First-principles data

Within DFT (r2SCAN), Nb₅SiB₂ T2 phase is found to have an average volume per atom of 14 Å³ per atom.
Within hybrid DFT (HSE06), cadmium pyroborate (No. 2) is found to have an average volume per atom of 12 Å³ per atom. As measured, it has a volume of 11.68 Å³/atom (293 K, diffraction).
Within r2SCAN+D3, Ta₃SI₇ (No. 156) is found to have an average volume per atom of 31 Å³ per atom.
cesium orthoborate (No. 5) (no spin) was studied in DFT-PBE, where its average volume per atom equals 25 Å³ per atom.